DFT results

Pt$_{2}$Si (diplatinum silicide) (P31m), Al substitutional on Pt ($\mathrm{Al_{Pt}}$) (11-fold site), 1 in every 18 substituted
functional: HSE06
remark: doubtful: the cell's symmetry or starting geometry may have kept it from a lower structure
substitution energy: 0.4 eV

Si$_{6}$GeSn$_{5}$ (Cm), neutral Si-on-Sn antisite defect ($\mathrm{Si_{Sn}}$) (site 4 of 5), pure-element reservoirs, 36-atom supercell
functional: r2SCAN
ΔE$_{f}$: -0.2 eV

Y$_{2}$Co$_{3}$ZnGe$_{4}$ (C222)
functional: AM05
density of electronic states g(E) within roughly 0.4 eV on either side of the Fermi level: 0.750 states/eV per atom
spin polarisation of the electronic states near the Fermi level: -14.19 %
max. atomic spin moment m$_{s}$: 0.654 μ_B

ordered ZnS$_{0.75}$Se$_{0.25}$ (P6$_{3}$mc), P substitutional on Se ($\mathrm{P_{Se}}$), 1 in every 6 substituted
functional: HSE06
computed widest DOS gap near the Fermi level E$_{F}$: 2.364 eV
computed energy gap between occupied and unoccupied states: 0.000 eV

Ti$_{2}$MoBi (P4/mmm), neutral Mo-on-Ti antisite defect ($\mathrm{Mo_{Ti}}$), periodic cell with 32 atoms
functional: r2SCAN
mean outward NN displacement Δr around the defect: -0.006 angstrom
maximum host-atom displacement: 0.016 angstrom

ordered HgS$_{0.75}$Te$_{0.25}$ (Pmn2$_{1}$)
functional: MS1
remark: doubtful: it includes the strain energy of another functional's geometry
enthalpy of formation: -0.1 eV atom⁻¹

V4Au2CN (P-3m1), (10-10) surface, 12.6 Å film
functional: PBEsol
surface energy: 2.7 J/m²

Au$_{3}$Ag$_{2}$ (P4/m)
functional: TM
density of electronic states g(E) within roughly 0.4 eV on either side of the Fermi level: 0.256 states/eV per atom

MoCr$_{2}$ (Fd-3m), W substitutional on Cr ($\mathrm{W_{Cr}}$), 1 in every 16 substituted
functional: vdW-DF-C09
remark: doubtful: it includes the strain energy of another functional's geometry
substitution energy: 0.6 eV

ordered YSi$_{1.5}$Ge$_{1.5}$ (C2/m)
functional: r2SCAN
average bond length from Y to its 10 closest atoms: 3.013 angstrom

Zr$_{6}$CuAs$_{2}$, slab cut parallel to the (10-10) plane, ~13 Å thick, indexed on the ordered crystal's axes, outermost Zr replaced by Nb
functional: r2SCAN
remark: doubtful
workfunction: 3.7 eV

ordered Mg$_{0.125}$Cd$_{0.875}$Te (Fmm2), neutral Te vacancy defect ($\mathrm{Vac_{Te}}$) (site 3 of 4), periodic cell with 32 atoms
functional: HSE06
computed widest DOS gap near the Fermi level E$_{F}$: 1.793 eV
computed energy gap between occupied and unoccupied states: 1.793 eV

Sc$_{2}$Bi$_{3}$SbTe$_{9}$ (P1), neutral Bi vacancy defect ($\mathrm{Vac_{Bi}}$) (site 3 of 3), pure-element reservoirs, 30-atom supercell
functional: SevenNet-0+D3(BJ) (machine-learned potential)
ΔE$_{f}$: 1.3 eV

Ca2Zn4In3Ga (P-4m2), neutral Ca-on-In antisite (5-fold site), 30-atom cell, from the pure elements
functional: optPBE-vdW
remark: doubtful: it includes the strain energy of another functional's geometry
ΔE$_{f}$: 0.3 eV

NbMo3 (R-3m)
functional: PET-MAD-S 1.6 (machine-learned potential)
modulus of rigidity (Hill average): 83.35 GPa
polycrystalline Young's modulus (Hill): 214.9 GPa
elastic stiffness c11: 275.6 GPa
elastic stiffness c12: 107.7 GPa
elastic stiffness c13: 124.0 GPa
elastic stiffness c33: 264.2 GPa

Rh3Co4Ti (Pmm2)
functional: MS0
remark: doubtful: it includes the strain energy of another functional's geometry
enthalpy of formation: -0.2 eV atom⁻¹

GaAl$_{2}$P$_{2}$Sb (Imm2), neutral Al vacancy defect ($\mathrm{Vac_{Al}}$) (next to 4 P), pure-element reservoirs, 30-atom supercell
functional: PET-OMAD-S+D3(BJ) (machine-learned potential)
ΔE$_{f}$: 3.8 eV

(0 0 1)-oriented CoNi$_{4}$ surface (I4/m), film 6.9 angstroms in thickness
functional: HSE06
remark: doubtful: the cells may be in different spin or electronic states, so their differences needn't come from the stated change
workfunction: 4.2 eV

rutile VO2 (P42/mnm)
functional: PBEsol+DMFT
largest long-lived d-shell local moment in the paramagnetic state: 0.607 μ_B
maximum equal-time d-shell moment: 1.572 μ_B

Li$_{4}$Mg$_{4}$Bi$_{3}$As (P-43m)
functional: evGW0@r2SCAN
computed band gap E$_{g}$: 1.4 eV

NaO (sodium peroxide) (P-6m2)
functional: optB88-vdW
mean atomic volume: 13 Å³/atom
experiment: NaO (P-62m): volume 12.40 Å³/atom (diffraction)

AgAlO2 (Pna21), Li substituting for Al, 1 in 8
functional: PBEsol
remark: doubtful: the moment doesn't fit the electron count, so bands are partly filled on this k-mesh
total magnetic moment per cell: 1.839 μ_B
max. atomic spin moment m$_{s}$: 0.220 μ_B

TaV$_{3}$O$_{10}$ (P-4m2)
functional: HSE06+D3(BJ)
enthalpy of formation: -2.3 eV atom⁻¹

Bi$_{2}$Pd (Pa-3)
functional: HSE06
density of electronic states g(E) within roughly 0.4 eV on either side of the Fermi level: 0.370 states/eV per atom